Calculations on SnOS (space group P4/nmm) with PBE+D3(BJ) yield an average volume per atom of 16 Å^3/atom.
With DFT-PBEsol, we obtain for Ga4P3As (space group Cm) an average volume per atom of 21 Å^3/atom.
Calculations on KNaF2 (space group R-3m) with DFT-PBEsol yield an average volume per atom of 15 Å^3/atom.
With DFT-PBEsol, we obtain for Ni (space group Fm-3m) an average volume per atom of 10 Å^3/atom. In the lab, Ni (Fm-3m) shows a volume of 10.94 Å³/atom (diffraction).
Calculations on trigonal ordered In0.75Al0.25P0.75As0.25 (space group P3m1, trigonal) (-0.75% uniaxial strain along [0001]) with DFT-PBEsol yield an average volume per atom of 25 Å^3/atom.
With DFT (LDA), we obtain for wurtzite boron monophosphide (space group P63mc, hexagonal) an average volume per atom of 11 Å^3/atom. Experiment gives BP (F-43m) a volume of 11.68 Å³/atom (diffraction).
With DFT-PBE, we obtain for monoclinic PtCoSi2 (space group P21/m, monoclinic) an average volume per atom of 14 Å^3/atom.
With DFT (LDA), we obtain for wurtzite cadmium(II) telluride (+0.5% uniaxial strain along [1-100]) an average volume per atom of 34 Å^3/atom. In the lab, unstrained CdTe (F-43m) shows a volume of 34.01 Å³/atom (diffraction).
With PET-MAD-S 1.6 (machine-learned potential), we obtain for monoclinic Ru2PS2Br (space group P21, monoclinic) (+2.25% biaxial strain in the (001) plane) an average volume per atom of 17 Å^3/atom.
With DFT-PBE, we obtain for SnGeN2 (space group I-42d) an average volume per atom of 15 Å^3/atom.
Calculations on rhombohedral TiPd4AuZn2 (space group R-3m, rhombohedral) with DFT-PBE yield an average volume per atom of 15 Å^3/atom.
With DFT-r2SCAN, we obtain for Ruddlesden–Popper Ba3Sn2O7 an average volume per atom of 15 Å^3/atom.
Calculations on orthorhombic YScAl2N4 (space group Pmm2, orthorhombic) (-1.5% uniaxial strain along [100]) with PET-OMAD-S (machine-learned potential) yield an average volume per atom of 11 Å^3/atom.
Calculations on rhombohedral Sm2Fe15Ga2C3 (space group R-3m, rhombohedral) with DFT-PBE yield an average volume per atom of 13 Å^3/atom.
With DFT (LDA), we obtain for Na2CO3 (space group C2/m) (-1.2% biaxial strain in the (001) plane) an average volume per atom of 10 Å^3/atom. Experiment gives unstrained Na2CO3 (C2/m) a volume of 11.52 Å³/atom (diffraction).
With PET-MAD-S 1.6 (machine-learned potential), we obtain for monoclinic Au3Ag2Sn (space group C2/m, monoclinic) (-1% biaxial strain in the (001) plane) an average volume per atom of 19 Å^3/atom.
Calculations on rock-salt magnesium monoxide with AM05 yield an average volume per atom of 10 Å^3/atom. In experiments on it, the volume is 9.35 Å³/atom (300 K, diffraction).
With rigid-ion Morse (force field), we obtain for tetragonal ordered Zr0.5Ti0.5O2 (space group I-4m2, tetragonal) (-1.5% uniaxial strain along [001]) an average volume per atom of 13 Å^3/atom.
With PBE+rVV10L, we obtain for B2 AlRu an average volume per atom of 13 Å^3/atom. When AlRu (Pm-3m) is measured, the volume is 13.39 Å³/atom (diffraction).
With DFT-PBEsol, we obtain for wurtzite aluminium nitride (space group P63mc, hexagonal) (+1% biaxial strain in the (0001) plane) an average volume per atom of 11 Å^3/atom. When unstrained AlN (P63mc) is measured, the volume is 10.43 Å³/atom (diffraction).
Calculations on tetragonal ordered Sn0.125Si0.875 (space group P-4m2, tetragonal) with GFN1-xTB (tight binding) yield an average volume per atom of 23 Å^3/atom.
With DFT-PBEsol, we obtain for rosiaite (lead metaantimonate) (+1.6% biaxial strain in the (10-10) plane) an average volume per atom of 15 Å^3/atom. As measured, unstrained PbSb2O6 (P-31m) has a volume of 14.54 Å³/atom (diffraction).
Calculations on rock-salt rubidium chloride with DFT-r2SCAN yield an average volume per atom of 36 Å^3/atom. In the lab, it shows a volume of 35.63 Å³/atom (diffraction).
Calculations on skutterudite rhodium triantimonide (+1.2% biaxial strain in the (001) plane) with DFT (LDA) yield an average volume per atom of 25 Å^3/atom. Experiment gives unstrained RhSb3 (Im-3) a volume of 24.59 Å³/atom (diffraction).
With PBE+D3, we obtain for Pb3ZnS4 (space group R-3m) (at 0.5 GPa) an average volume per atom of 23 Å^3/atom.
Calculations on HfTiTa2Si4 (space group Pmm2) with DFT-PBE yield an average volume per atom of 16 Å^3/atom.
Calculations on tetragonal Ca2ZnN2 (space group I4/mmm, tetragonal) (+2.4% biaxial strain in the (001) plane) with PET-MAD-S 1.6 (machine-learned potential) yield an average volume per atom of 17 Å^3/atom. In the lab, unstrained Ca2ZnN2 (I4/mmm) shows a volume of 16.26 Å³/atom (diffraction).
With PET-MAD-S 1.6 (machine-learned potential), we obtain for NaZn2BO3F2 (space group R32) (at 5 GPa) an average volume per atom of 11 Å^3/atom.
Calculations on cubic CaTiO3 (space group Pm-3m) with revPBE yield an average volume per atom of 12 Å^3/atom. When CaTiO3 (Pnma) is measured, the volume is 11.17 Å³/atom (298 K, diffraction).
Calculations on orthorhombic Cu6SnSb (space group Pmm2, orthorhombic) (+1.5% uniaxial strain along [001]) with PBE+D3 yield an average volume per atom of 14 Å^3/atom.
With DFT-PBE, we obtain for trigonal Cd6S3Te2Se (space group P31m, trigonal) an average volume per atom of 30 Å^3/atom.
With CHGNet 0.3.0 (machine-learned potential), we obtain for orthorhombic ordered Hf0.25Zr0.25Ti0.5O2 (space group C222, orthorhombic) (+1% biaxial strain in the (100) plane) an average volume per atom of 13 Å^3/atom.